Simulation summary

With LDA, we obtain for a 2D sheet of GeTaVS6 (uniaxial strain of +3% in the sheet plane, transverse to the shortest primitive vector) a calculated minimum direct band gap of 0.291 eV. With GGA-PBEsol, we obtain for Ta3Nb3Si4 (Amm2) (biaxial ε∥ = +0.8%, (001) plane) a D(E) averaged from about 0.2 eV below to about 0.2 eV above EF of 0.639 states/eV per atom. With GGA-PBE, we obtain for 2H-silicon carbide (-3% [1-100] uniaxial strain) a static dielectric constant of 10.5. Experiment gives unstrained SiC (6H, P63mc) a static permittivity of 10.2 (low frequency). With GGA-PBEsol, we obtain for HfZrCN (R3m) (biaxial ε∥ = +1.5%, (0001) plane) a D(E) averaged from about 0.2 eV below to about 0.2 eV above EF of 0.242 states/eV per atom, a mean carrier speed at the Fermi energy of 8.437 10⁵ m/s, a strain-induced change in total energy of 8.834 meV per atom and a mean biaxial stress (tension positive) of 7.789 GPa. Calculations on TiNbO4 (R-3m) with MACE-MPA-0 (machine-learned potential) yield a formation energy from the elements of -2.69 eV per atom. With PW91, we obtain for HfMoCN (P-6) (external pressure of 8 GPa) a D(E) averaged from about 0.4 eV below to about 0.4 eV above EF of 0.312 states/eV per atom. Calculations on orthorhombic CaTiO3 (Pnma) (+0.5% uniaxial strain along [001]) with GGA-PBEsol yield a maximum distance from Ca to its first-shell neighbors of 2.661 Å and an average strain perpendicular to the loading direction of -0.138 %. Calculations on In2GaN3 (P3m1) with PBE0@PBE yield a calculated band-gap energy of 1.73 eV. With r²SCAN, we obtain for Cu2CoSn (Fm-3m) (at 2 GPa) (remark: doubtful: the run may have ended in a false, metastable or unconverged electronic or spin state) a D(E) averaged from about 0.2 eV below to about 0.2 eV above EF of 0.891 states/eV per atom, a mean carrier speed at the Fermi energy of 3.158 10⁵ m/s, an electron spin polarization in an energy window around EF of -68.59 % and a maximum site-projected spin moment of 1.476 μ_B. Calculations on HfZr2Nb2O10 (R-3m) with GGA-PBE (remark: doubtful) yield a D(E) averaged from about 0.4 eV below to about 0.4 eV above EF of 0.519 states/eV per atom. Calculations on thortveitite-type cadmium pyroarsenate (C2/m) (biaxial ε∥ = -0.75%, (001) plane) with LDA yield a hole effective mass mh* harmonically averaged over directions of 1.552 m_0, a strain-induced change in total energy of 0.456 meV per atom and a mean biaxial stress (tension positive) of -0.730 GPa. With SevenNet-0 (machine-learned potential), we obtain for HgCu7S6Te2 (P3m1) a lowest zone-center optical phonon frequency (negative if imaginary) of 14.36 cm⁻¹. With GGA-PBE, we obtain for Ba2OTe (R-3m) a ρ of 5.470 g/cm³, a mean nearest-neighbour (NN) spacing of 3.068 Å, a lattice parameter along the a axis of 4.409 Å, a lattice parameter c of 22.62 Å and a Ba-site bond length averaged over the 3 nearest neighbours of 2.952 Å. Calculations on Mn5Rh6CoC3 (Pmma) with GGA-PBE yield an atomic volume of 12.3 Å^3/atom. Calculations on Ba2YTaO6 (P4/mmm) with GGA-PBEsol yield an atomic volume of 15.0 Å^3/atom. Calculations on Ca3La3CdPb (R-3m) with RPBE yield a D(E) averaged from about 0.2 eV below to about 0.2 eV above EF of 1.089 states/eV per atom. With HSE06@PBE, we obtain for a 2D sheet of Bi2Se3 (bismuth triselenide) a calculated minimum direct band gap of 1.758 eV. With PET-OMat-S (machine-learned potential), we obtain for PbSO3 (P21/m) (+1% uniaxial strain along [001]) a strain-induced change in total energy of 0.187 meV per atom and a uniaxial tensile stress (negative in compression) of 0.382 GPa. With GGA-PBE, we obtain for Ag2InGaSe4 (Ama2) a formation energy from the elements of -0.37 eV per atom. With LDA, we obtain for Pb2BiPO6 (P4/mmm) an electronic DOS g(EF) of 0.160 states/eV per atom. Calculations on Al3PAs2 (Imm2) with GGA-PBEsol (remark: without LO-TO splitting) yield an ω_max(Γ) of 417 cm⁻¹. Calculations on wurtzite gallium(III) arsenide (P6_3mc) (external pressure of 2 GPa) with r²SCAN yield an atomic volume of 22.2 Å^3/atom. In experiments on GaAs (F-43m) at ambient pressure, the volume is 22.59 Å³/atom (diffraction). With GGA-PBE, we obtain for HfZrO4 (HZO) (P-4m2) (biaxial ε∥ = -1.2%, (001) plane) a lattice strain Δd/d0 of the (001) planes of 0.539 %. With PBE+D3(BJ), we obtain for WMoS3Se (P3m1) (+3% [1-100] uniaxial strain) a hole effective mass mh* harmonically averaged over directions of 0.723 m_0, a strain-induced change in total energy of 10.16 meV per atom and a uniaxial tensile stress (negative in compression) of 6.017 GPa. With MACE-MPA-0+D3(BJ) (machine-learned potential), we obtain for In2GaAlO6 (Cm) a formation energy from the elements of -2.12 eV per atom. Calculations on Ge2Si (Pmn21) with LDA yield a calculated minimum direct band gap of 0.450 eV. With MACE-MPA-0 (machine-learned potential), we obtain for ScCu2PS2 (I4/mmm) a C44 of 5.01 GPa and a ν (Hill average) of 0.384. With GGA-PBEsol, we obtain for CsBr (cesium bromide) (Pm-3m) (constrained to the TlBr lattice) a ν (Hill average) of 0.303, a vL (polycrystal) of 3.708 km s⁻¹, a speed of sound (shear waves, polycrystal) of 1.972 km s⁻¹ and an elastic-constant Debye temperature TD of 211.5 K. Measurements on unstrained CsBr (CsCl structure, Pm-3m) find a longitudinal speed of sound of 2.464 km/s (polycrystal, derived from elastic constants and density, VRH average) and a Debye temperature of 136.6 K (300 K, from elastic constants, Hill average of single-crystal constants). Measurements on unstrained CsBr (CsCl type, Pm-3m) find a Poisson's ratio of 0.263 (single crystal, 286 K, Hill average of single-crystal constants, ultrasonic pulse) and a transverse speed of sound of 1.413 km/s (single crystal, 286 K, Hill average of single-crystal constants, ultrasonic pulse). With PET-OMat-S (machine-learned potential), we obtain for BAlSb2 (P-4m2) a bulk modulus of 67 GPa. With LDA, we obtain for Pt2GeSi (Pmc2_1) (-1.5% [010] uniaxial strain) an atomic volume of 15.1 Å^3/atom. With GGA-PBEsol, we obtain for PdFe (Pm-3m) (remark: not the ground state) a D(E) averaged from about 0.2 eV below to about 0.2 eV above EF of 1.468 states/eV per atom, a mean carrier speed at the Fermi energy of 2.757 10⁵ m/s, an electron spin polarization in an energy window around EF of -84.63 %, a C11 of 126.8 GPa, a C12 of 209.9 GPa and a C44 of 82.65 GPa. Calculations on NbMoN2 (Pmm2) (on the lattice of WMoN2) with GGA-PBEsol yield a D(E) averaged from about 0.2 eV below to about 0.2 eV above EF of 0.380 states/eV per atom.